kagome CoSn: calculated and measured properties

### Formation energy
| source | value | notes |
|---|---|---|
| lab | -7 kcal/mol, or -0.152 eV/atom | formation enthalpy, 298 K |
| lab | -30.1 kJ/mol, or -0.156 eV/atom | formation enthalpy, 298 K |
| lab | -7 kcal/mol, or -0.15 eV/atom | formation enthalpy, 298 K |
| GGA-PBE | -0.085 eV/atom | calculated |
| r²SCAN | 0.052 eV/atom | calculated |
| GGA-PBEsol | -0.151 eV/atom | calculated |
| r2SCAN+rVV10 | 0.029 eV/atom | calculated |

### Band gap
| source | value | notes |
|---|---|---|
| lab | 0 eV | metallic, no gap |
| r²SCAN | 0.00 eV | calculated |
| r2SCAN+rVV10 | 0.00 eV | calculated |
| GGA-PBE | 0.00 eV | calculated |
| GGA-PBEsol | 0.00 eV | calculated |